| Compound | Space group | Case | Functional | Calculated smallest direct gap [eV] | lab value |
|---|---|---|---|---|---|
| WZrLi$_2$O$_6$ | R3 | -1.5% biaxial strain in the (0001) plane, other dimensions held | HSE06@PBE | 5.174 | - |
| Pb4S3Se | R-3m | at 6 GPa | PW91 | 0.258 | - |
| ZnCdSSe | P3m1 | -1.2% uniaxial strain along [0001] | HSE06@PBE | 2.351 | Cd0.5Zn0.5S0.5Se0.5 (wurtzite, P63mc): band gap = 2.45 eV (film, 300 K, optical transmission) |
| PbZrBa$_2$O$_6$ | P4/mmm | - | DFT-LDA | 0.529 | - |